## CaPb3Se4(201) surface in Cmmm
r²SCAN+rVV10 results
IP: 4.6 eV

## RbSF5 in Pnma
the Bethe-Salpeter equation (on r²SCAN's bands) results
BSE binding energy of the lowest singlet exciton: 2.790 eV
singlet–triplet energy gap ΔEST: 1230.1 meV
lowest bright exciton oscillator strength for optimally polarised light: 1.4 per nm³
total oscillator strength of the lowest bright exciton: 0.45 per nm³
E(first non-dark singlet) − E(S1): 31 meV
energy offset ΔE of the lowest optically bright exciton from the lowest singlet state: 31 meV

## Rh5Pt2 in I4/mmm
the bands' velocities (r²SCAN, with PBEsol's spin-orbit correction) results
plasma energy ħω_p calculated with r2SCAN, including any SOC shift: 7.04 eV

## lanthanum rhodate in Pnma
DFT-r2SCAN results
cell volume per atom: 13 A^3/atom
experiment: volume = 12.43 Å³/atom (294 K, diffraction)